TiPd7 (space group No. 139); r²SCAN; lowest optical phonon frequency at Γ (imaginary shown as negative): 104.0 1/cm
GaBr2I (space group P63/mmc), -1% biaxial strain in the (11-20) plane; r²SCAN; calculated band gap: 1.2 eV
L12 HfIr3; LDA; lowest optical phonon frequency at Γ (imaginary shown as negative): 138.1 1/cm
AgAlSe2 (space group P42/m); r²SCAN; calculated band gap: 2.8 eV; vs lab value: AgAlSe2 (chalcopyrite, I-42d): band gap = 2.55 eV
AuCu (space group No. 187); r²SCAN; average volume per atom: 15 Å³ per atom; vs lab value: AuCu (P4/mmm): volume = 14.39 Å³/atom (diffraction)
chalcopyrite cadmium germanium phosphide; LDA; average volume per atom: 22 Å³ per atom; vs lab value: volume = 22.15 Å³/atom (diffraction)
Ga4AlAs2N3 (space group No. 1); GGA-PBEsol; longitudinal wave velocity of the polycrystalline aggregate: 6.211 km/s; speed of sound (shear waves, polycrystal): 3.511 km/s; θ_D^el: 472.9 K
ordered Sc2Hf0.5Zr0.5Co3 (space group No. 139); vdW-DF2; calculated band gap: 0.0 eV
BaSrHf2O6 (space group R3); GGA-PBEsol; CBM effective mass: 0.44 m_e
Ta2Ti3CN4 (space group P3m1); PBEsol+DMFT; largest paramagnetic-state d-shell local moment at long times: 0.225 μB; largest instantaneous d-shell moment m_inst: 1.479 μB; mass enhancement factor: 1.223
GaAl4N2As3 (space group No. 160); AM05; density of states N(E) averaged over approximately E_F ± 0.2 eV: 0.071 states/eV per atom
BaHOBr (space group No. 186); GGA-PBEsol; ΔH_f: -2.1 eV per atom
YInSbAsO8 (space group No. 119); TASK; CBM effective mass: 0.40 m_e
HgB2C8N8 (space group No. 164), +1.5% biaxial strain in the (0001) plane; PET-MAD-S 1.6+D3(BJ) (machine-learned potential); energy relative to the unstrained structure: 0.803 meV per atom; mean in-plane normal stress in the tension-positive convention: 0.528 GPa
K2HgSnSe4 (space group No. 121), at 4 GPa; r²SCAN; low-frequency dielectric constant: 10
magnesium silicide (space group No. 225), +1.2% uniaxial strain along [001]; HSE06; average volume per atom: 21 Å³ per atom; vs lab value: unstrained Mg2Si (Fm-3m): volume = 21.22 Å³/atom (diffraction)
TaNiGe (space group P-6m2); MACE-MPA-0 (machine-learned potential); lowest optical phonon frequency at Γ (imaginary shown as negative): 94.93 1/cm
Hg6STe5 (space group No. 21), on the lattice of Cd6STe5; r²SCANh (remark: doubtful: the k-points may have missed a band edge, or a crossing of bands); calculated band gap: 0.2 eV
In2AlNAs2 (space group No. 156); GGA-PBEsol; ΔH_f: 0.0 eV per atom
ordered In0.25Ga0.25Al0.5Sb0.75As0.25 (space group No. 8); BEEF-vdW (remark: without LO-TO splitting); maximum zone-center phonon frequency (no LO-TO splitting): 316 1/cm
PdTl2F6 (space group No. 225); HSE06; calculated smallest direct gap: 3.067 eV
GaAl2BAs4 (space group No. 160); GGA-PBEsol; average volume per atom: 20 Å³ per atom
In4Ga3P3As4 (space group R3m); PET-OMAD-S (machine-learned potential); ΔH_f: -0.2 eV per atom
Cu2ZnSiS2Te2 (space group Fmm2); TASK; hole effective mass (harmonic mean over directions): 0.482 m_e
CuPS3 (space group P42/mnm), +3.6% uniaxial strain along [001], other dimensions held; GGA-PBEsol; lowest optical phonon frequency at Γ (imaginary shown as negative): 39.19 1/cm
YHCl2 (space group P63/mmc); r²SCAN+D3(BJ); ΔH_f: -2.1 eV per atom
Cs2MgPbSe2S2 (space group C2); optB86b-vdW; ΔH_mix relative to Cs2MgPbSe4 (I-42m) and Cs2MgPbS4 (I-42m): 4.521 meV per atom
AgF (space group P63/mmc), +1.2% biaxial strain in the (0001) plane; MS-B86bl (remark: doubtful: the gap is so narrow that the bands may be crossed or inverted); calculated band gap: 0.0 eV; vs lab value: unstrained AgF (Fm-3m): band gap = 2.8 eV
InGaAl4N3P3 (space group No. 8), -1.5% uniaxial strain along [100]; HSE06; calculated band gap: 1.2 eV
CaPd2P4 (space group No. 139); PBEsol+DMFT; largest paramagnetic-state d-shell local moment at long times: 0.017 μB; largest instantaneous d-shell moment m_inst: 0.714 μB; mass enhancement factor: 1.013
Sr2Ca2SbBiO (space group No. 107), +2% uniaxial strain along [001]; DD-r²SCANH; calculated smallest direct gap: 1.884 eV
tetrataenite (NiFe); MACE-MPA-0 (machine-learned potential) (remark: without LO-TO splitting); maximum zone-center phonon frequency (no LO-TO splitting): 251 1/cm